DFT results

Compound; Space group; System; Theory; Remark; Result; experiment
MoSeTe3W; C2/m; freestanding sheet, 2 ML; DFT-PBEsol; -; calculated energy gap 0.88 eV; -
In(001); I4/mmm; film 13.7 angstroms in thickness; DFT-PBE; doubtful; mean density of states in a window of roughly ±0.2 eV centred on EF 0.462 states/eV per atom; -
Ca6O2PbSn; Fm-3m; -; DFT (LDA); -; formation enthalpy -1.93 eV atom⁻¹; -
Mn2NiZn; P4/mmm; -; DFT-PBE; -; "lattice parameter a 2.929 angstrom; c 6.136 angstrom; theoretical density 7.381 g/cm³; mean nearest-neighbour distance 2.552 angstrom; separation of the closest pair of atoms 2.527 angstrom"; -
ordered Ge0.75Si0.25O2; C2; -; DFT-r2SCAN; -; mean Ge–neighbor distance (4 nearest neighbors) 1.745 angstrom; -
AgCoCu3; Imm2; -; DFT-PBE; -; "mean density of states in a window of roughly ±0.2 eV centred on EF 0.920 states/eV per atom; spin polarization near the Fermi level -66.87 %; maximum local spin moment 1.707 μB"; -
MgSe; -; thin (11-20)-oriented layer, roughly 8 angstroms thick; DFT-r2SCAN; -; ionisation energy 6.59 eV; -
omega-phase Ti(0001); -; film 9.3 angstroms in thickness; DFT-r2SCAN; -; surface energy γ 2.04 J m-2; Ti (phase not stated): mean surface energy = 1.7 J/m² (high temperature, printed temperature unit doubtful)
CdO3Zn2; Cmc2_1; neutral O vacancy (V_O) (site 2 of 3), calculated in a cell of 24 atoms; DFT (LDA); -; "calculated maximum bandgap in the neighbourhood of the Fermi energy 0.954 eV; calculated energy of the lowest unoccupied state relative to the highest occupied state 0.954 eV"; -
AlO6Sc3; R3; -; rigid-ion Morse (force field); -; average volume per atom 10.9 A^3/atom; -
GeSi2(11-20); P3m1; 3.9-Å-thick slab passivated with hydrogen; DFT-r2SCAN; -; ionisation energy 5.18 eV; -
CoFe; -; (110) film, about 10 Å thick, with Hf for the outermost Fe; DFT-r2SCAN; -; magnetic moment 1.48 μ_B/atom; -
L12 Rh3Ti; -; -; DFT-PBEsol; -; "lattice parameter a 3.799 angstrom; theoretical density 10.80 g/cm³; mean nearest-neighbour distance 2.686 angstrom; mean Rh–neighbor distance (12 nearest neighbors) 2.686 angstrom"; a = 3.821 Å (AuCu3 type), density = 10.51 g/cm³
Mo2WC3; R32; -; DFT-PBE; -; average volume per atom 10.4 A^3/atom; -
hcp Al; P63/mmc; (10-10) surface, 4.9 Å film; revPBE; -; surface energy γ 0.67 J m-2; Al (fcc, Fm-3m): mean surface energy = 1.169 J/m² (polycrystal, ultrasonic measurement)
AsFeNa; -; thin (100)-oriented layer, about 14 Å thick, orientation given in the ordered crystal's axes, with lead in place of the outermost arsenic; DFT-PBEsol; doubtful; "mean nearest-neighbour distance 2.547 angstrom; thickness excluding van der Waals radii 12.76 angstrom; minimum distance d_min from a substitution site to any atom in the rest of the slab 2.596 angstrom"; -
CO3Rb2(10-11); P6_3/mcm; film 6.1 angstroms in thickness; DFT-r2SCAN; -; calculated smallest direct gap 3.000 eV; -
O2Sn(0001); P3_121; film 6.4 angstroms in thickness; DFT-r2SCAN; -; ionisation energy 8.10 eV; O2Sn (rutile, P42/mnm): ionisation energy = 8.5 eV
CdS3Zn2; P3m1; neutral Cd vacancy (V_Cd), calculated in a cell of 24 atoms; DFT-r2SCAN; doubtful: the moment doesn't fit the electron count, so bands are partly filled on this k-mesh; "total magnetic moment per cell 0.774 μB; maximum local spin moment 0.123 μB"; -
ilmenite-type CoO3Ti; -; -; DFT-PBE; doubtful; formation enthalpy -2.11 eV atom⁻¹; formation enthalpy = -1208 kJ/mol (298 K, Kubaschewski's thermochemical tables)
CSi3Sn2(100); Imm2; film 11.2 angstroms in thickness; DFT-PBE; doubtful: so small a gap may close between the k-points; calculated energy gap 0.06 eV; -
ordered Hf0.75Ti0.25C(11-20); R-3m; film 8.0 angstroms in thickness; SevenNet-l3i5 (machine-learned potential); -; surface energy γ 3.17 J m-2; -
ordered Cs1.5Rb0.5Se3; Cm; -; DFT-PBE; -; CBM effective mass 0.52 m0; -
ZnCdHg2S4; P-42m; -; DFT-PBE; -; average volume per atom 24.9 A^3/atom; -